Calculated properties

CSe2 (Pbcn) by DD-RSH-CAM -> computed smallest direct gap 3.936 eV
AgHg2GaTe4 (I-4) by HSE06 -> computed smallest direct gap 0.459 eV
C2N2 (Pbca), at 2 GPa by RS-DDH -> computed smallest direct gap 7.561 eV
SnGeTe3 (P21/c) by r2SCAN0 -> computed smallest direct gap 1.536 eV
NaIn<sub>3</sub>Sb<sub>2</sub>Te<sub>2</sub> (#115), keeping the AgIn<sub>3</sub>Sb<sub>2</sub>Te<sub>2</sub> lattice by B3LYP -> computed smallest direct gap 1.393 eV
C<sub>17</sub>H<sub>22</sub>B<sub>10</sub> (#2), under 2 GPa pressure by PBE0 -> computed smallest direct gap 3.420 eV
C<sub>12</sub>H<sub>6</sub>S<sub>6</sub> (#15) by B3LYP -> computed smallest direct gap 2.118 eV
GeSiO4 (Cmmm) by WC -> computed smallest direct gap 3.069 eV
W<sub>2</sub>TiSe<sub>6</sub> (#187) by HSE06 (remark: doubtful: the gap is so narrow that the bands may be crossed or inverted) -> computed smallest direct gap 1.318 eV
monoclinic WO<sub>3</sub> (#14), +1.5% biaxial strain parallel to (010), zero out-of-plane strain by HSE06 -> computed smallest direct gap 2.486 eV [experiment: unstrained WO3 (P21/c): smallest direct gap 3.5 eV (direct optical gap, photoelectrochemical)]
Cs<sub>2</sub>AgCuBr<sub>6</sub> (#139), (001) plane strained biaxially by +1% by MN12-SX -> computed smallest direct gap 0.583 eV
HfPtS3Te (P3m1) by BEEF-vdW -> computed smallest direct gap 0.982 eV
α-CdP<sub>2</sub>, (100) plane strained biaxially by -1% by optB88-vdW -> computed smallest direct gap 1.888 eV [experiment: unstrained CdP2 (P43212): band gap 2.02 eV (single crystal, 293 K)]
monoclinic AgSeO3 (#11) by HSE06 -> computed smallest direct gap 2.002 eV
SnI<sub>2</sub>O<sub>3</sub>S<sub>2</sub> (#152) by TM -> computed smallest direct gap 1.289 eV
chalcopyrite MgGeAs<sub>2</sub>, (100) plane strained biaxially by +1.2% by PBEsol -> computed smallest direct gap 0.634 eV